Cs2NaCeCl6 (Fm-3m): calculated and measured properties

Formation energy
- calculated, r²SCAN+U: -2.455 eV/atom
- calculated, DFT (r2SCAN): -2.455 eV/atom
- calculated, r²SCAN+rVV10: -2.505 eV/atom
- measured: -2389 kJ/mol, or -2.476 eV/atom (formation enthalpy, ideal cryolite (elpasolite), cubic, single crystal, 298 K, solution calorimetry with thermochemical cycle)

Lattice constant a
- calculated, DFT (PBEsol): 10.86 Å
- measured: 10.946 Å (X-ray powder diffraction)
- measured: 10.946 Å (cubic elpasolite, 300 K)